C19Cr2Fe3O19Sb2 (P-1): calculated and measured properties

### Volume
| source | value | notes |
|---|---|---|
| r²SCAN+rVV10 | 15.23 Å³/atom | calculated |
| expt. | 16.67 Å³/atom | 293 K, diffraction |